Calculated properties

r2SCAN+rVV10 run on (213)-oriented AgCuSe4SnZn surface in I-4 (remark: may be polar) finished: surface energy per unit area = 0.57 J m-2
r²SCAN run on AlFe6Ga2 in C2/m finished: volume per atom = 12.5 Å3/atom
r²SCAN run on (110)-oriented MgO6Sr2Te surface in C2/m (remark: about 2.2 eV more on a face of like energy) finished: depth of the conduction band minimum below the vacuum level in semilocal DFT = 1.16 eV, VBM depth below vacuum (semi-local functional) = 4.69 eV
HSE run on SrSn3O4 in P-62c finished: calculated band-gap energy = 2.39 eV
r2SCAN, with faces that a learned potential relaxed and DFT didn't run on Rb2Zn3GeAs4 in C222 finished: 5 nm particle formation energy from slabs optimized with a machine learning potential rather than DFT = -0.320 eV/atom
r²SCAN run on NiIrSi in Pnma finished: volume per atom = 12.1 Å3/atom
r2SCAN+rVV10 run on BaBi2S4 in P-6 finished: K0 = 54 GPa
r²SCAN run on Nd2NiRu in P2_1/m finished: density = 8.28 g cm⁻³, energy relative to competing phases = 15 meV atom⁻¹, density of states at the Fermi level = 0.44 per eV per atom
PBE0 run on Al2GeMgN4 in I-42m finished: calculated Eg^dir = 5.46 eV, density = 3.90 g cm⁻³, energy relative to competing phases = 40 meV atom⁻¹
r²SCAN run on Al3Si in Pm-3m finished: formation enthalpy = 0.15 eV/atom
DD-RSH-CAM with spin-orbit coupling run on O4PbSr2 in Pbam finished: calculated band-gap energy = 3.69 eV [experimental value: band gap 1.75 eV (orthorhombic Pbam, powder, 300 K, UV-Vis diffuse reflectance)]
r²SCAN run on Nb11Al4 in P2/m, (10-1) surface finished: r2SCAN-calculated energy of nondissociative adsorption of H2 = -0.50 eV
r²SCAN run on ErMnSi in Pnma, (001) surface finished: work function = 2.98 eV
r2SCAN+rVV10 run on AlBrTe in Pnma finished: volume per atom = 32.5 Å3/atom
r²SCAN run on NiRh2 in Immm finished: rigidity modulus = 115 GPa, elastic modulus (E) = 296 GPa
r²SCAN run on Ba2Hf6O16Th in R-3 finished: net magnetization = 0.00 μ_B/atom
r²SCAN run on N8Sc3Ti5 in R-3m finished: rigidity modulus = 195 GPa, elastic modulus (E) = 469 GPa
GGA-PBEsol run on Sc5Si4 in Pnma finished: density = 3.38 g cm⁻³, energy relative to competing phases = 24 meV atom⁻¹, density of states at the Fermi level = 1.04 per eV per atom
r2SCAN+rVV10 run on (100)-oriented Cl2FHo surface in C2/c (remark: 4f levels left out) finished: depth of the conduction band minimum below the vacuum level in semilocal DFT = 2.87 eV, VBM depth below vacuum (semi-local functional) = 8.27 eV
r2SCAN+rVV10 run on AcBiLi in P4/nmm finished: rigidity modulus = 28 GPa, elastic modulus (E) = 69 GPa
r²SCAN run on NbIr5 in Cmmm finished: density = 19.90 g cm⁻³, energy relative to competing phases = 40 meV atom⁻¹, cohesive energy = 7.43 eV/atom, density of states at the Fermi level = 0.57 per eV per atom
r2SCAN+rVV10 run on Cu16Mg8RuSn7Te32 in I-42m finished: rigidity modulus = 19 GPa, elastic modulus (E) = 52 GPa
DD-RSH-CAM with spin-orbit coupling run on In6MoO12 in R-3 finished: offset of the lowest direct gap above the band gap calculated with DD-RSH-CAM = 0.03 eV
r²SCAN run on Lu3NiRh2 in P4/mmm finished: K0 = 123 GPa
r2SCAN+rVV10 run on (100)-oriented Ag2S4SiSr surface in I222 finished: surface energy per unit area = 0.50 J m-2
r²SCAN run on Sr3Au4Al4 in Immm finished: net magnetization = 0.00 μ_B/atom
HSE run on Ag6O8SSi in I4_1/amd finished: calculated band-gap energy = 0.91 eV
r2SCAN0 run on O4SnZr in Cmmm finished: net magnetization = 0.00 μ_B/atom
HSE run on Ag2CuPS4 in Pmn2_1 finished: volume per atom = 20.3 Å3/atom
HSE run on NaNbO6SnSr in P2_1 finished: calculated Eg^dir = 5.09 eV, calculated fundamental gap including spin–orbit effects = 5.04 eV
r2SCAN+U run on F5K2Mo in C2/c finished: density = 3.18 g cm⁻³, energy relative to competing phases = -2 meV atom⁻¹
r²SCAN run on RbAlO2 in Fd-3m finished: calculated Eg^dir = 4.26 eV